[AM05] CdHg2S3 (space group Cmc21, No. 36) (remark: doubtful: it includes the strain energy of another functional's geometry): enthalpy of formation = -0.28 eV/atom
[DFT-PBE] ordered Ga0.8Al0.2N (space group Imm2, No. 44): enthalpy of formation = -0.63 eV/atom
[DFT (LDA)] C38-type MnAlGe (remark: doubtful: it includes the strain energy of another functional's geometry): enthalpy of formation = -0.19 eV/atom
[PET-MAD-S 1.6+D3(BJ) (machine-learned potential)] WSSe (space group Cm, No. 8), 2D form, layer count 1: enthalpy of formation = -0.73 eV/atom
[DFT-PBE] beta-quartz GeO2: enthalpy of formation = -1.56 eV/atom; vs measured: GeO2 (phase not stated): formation enthalpy -138.7 kcal/mol (crystalline)
[DFT (r2SCAN)] SnSiGeO6 (space group P1, No. 1): enthalpy of formation = -2.07 eV/atom
[rev-vdW-DF2] ordered Hf0.5Ti1.5N (space group Amm2, No. 38) (remark: doubtful: it includes the strain energy of another functional's geometry): enthalpy of formation = -1.42 eV/atom
[DFT (r2SCAN)] AgTlTe (space group Pnma, No. 62) (remark: doubtful: it includes the strain energy of another functional's geometry): enthalpy of formation = -0.26 eV/atom; vs measured: formation enthalpy -64 kJ/mol (at 298 K, by electromotive force measurements)
[DFT (r2SCAN)] Al6As2PSb3 (space group P31m): enthalpy of formation = -0.40 eV/atom
[DFT-PBE] Nb2GeSe (space group Imm2, No. 44): enthalpy of formation = -0.52 eV/atom
[r²SCAN+rVV10] Ga3In2AsSb4 (space group Cm, No. 8) (remark: doubtful: it includes the strain energy of another functional's geometry): enthalpy of formation = -0.22 eV/atom
[SevenNet-0 (machine-learned potential)] LaY3Sc4O12 (space group Pm, No. 6): enthalpy of formation = -3.57 eV/atom
[PET-OMat-S (machine-learned potential)] In5GaTe5Se, 2D form: enthalpy of formation = -0.37 eV/atom
[DFT-PBE] Be3ZnO4 (space group Amm2, No. 38): enthalpy of formation = -2.31 eV/atom
[PBE+D3(BJ)] Ag4Al3GaO4Se4 (space group R3m, No. 160): enthalpy of formation = -0.89 eV/atom
[rev-vdW-DF2] Hf2ZrSTeSe4 (space group Cm, No. 8): enthalpy of formation = -1.33 eV/atom
[optB86b-vdW] NbSTe (space group R3m), sheet, 1 layer (remark: doubtful: it includes the strain energy of another functional's geometry): enthalpy of formation = -0.72 eV/atom
[SevenNet-0 (machine-learned potential)] Sn2GeSiO8 (space group C2, No. 5): enthalpy of formation = -1.81 eV/atom
[rev-vdW-DF2] SrAl4 (space group I4/mmm, No. 139) (remark: doubtful: it includes the strain energy of another functional's geometry): enthalpy of formation = -0.29 eV/atom
[revPBE] InAl3O6 (space group R3) (remark: doubtful: it includes the strain energy of another functional's geometry): enthalpy of formation = -2.42 eV/atom
[DFT (r2SCAN)] LaCeNi5Cu5 (space group Amm2, No. 38) (remark: doubtful: it includes the strain energy of another functional's geometry): enthalpy of formation = -0.22 eV/atom
[SevenNet-0 (machine-learned potential)] RbSrCO3F (space group P-6m2, No. 187): enthalpy of formation = -2.47 eV/atom
[DFT (r2SCAN)] AlCu (space group P-6m2, No. 187) (remark: doubtful: it includes the strain energy of another functional's geometry): enthalpy of formation = -0.14 eV/atom; vs measured: AlCu (C2/m): formation enthalpy -9.8 kcal/mol (298 K)
[PBE+D3] CaZn2As2 (space group P-3m1) (remark: doubtful: it includes the strain energy of another functional's geometry): enthalpy of formation = -0.66 eV/atom